Computed values

When Cs3Hg2SnBr9 (P-3m1, trigonal) is calculated with r²SCAN+rVV10, the Drude plasma energy ħΩ_p is 1.18 eV, the root mean square (RMS) electron velocity on the Fermi surface is 5.26 ×10⁵ m/s, the interconnect figure of merit ρλ is 206 ×10⁻¹⁶ Ω m², the minimum plasma frequency is 1.09 eV, the largest intraband plasma frequency is 1.35 eV and the resistivity–mean free path product along the best axis is 179 ×10⁻¹⁶ Ω m². We ran r2SCAN on Ti3Rh4Ga (Pmma, orthorhombic) and found that its N(EF) is 0.75 per eV per atom. We ran r²SCAN+rVV10 on PbYInBr6 (P-31c) and found that its density-of-states mass of conduction electrons is 4.6 mₑ, its Nc at 300 K is 2.5e+20 cm^-3, its energy distance from the lowest conduction band to the next is 0.00 eV, its hole effective mass mp* is 1.5 mₑ, its hole density-of-states effective mass is 1.6 mₑ and its valence-band effective DOS at 300 K is 5.3e+19 cm^-3. When BiFeO3 (R3m) is calculated with r²SCAN+U shifted to the HSE06 gap, the no(589 nm) is 2.48 and the c-axis refractive index at 589 nm is 2.41. When BiFeO3 (perovskite, R3c) is measured, the refractive index is 3.22 (at 600 nm, polycrystalline film with some voids, graded-index fit, spectroscopic ellipsometry). When BiFeO3 (rhombohedral 3m perovskite, R3c) is measured, the refractive index is 2.836 (film, 47 nm, at 800 nm, in the basal plane, spectroscopic ellipsometry).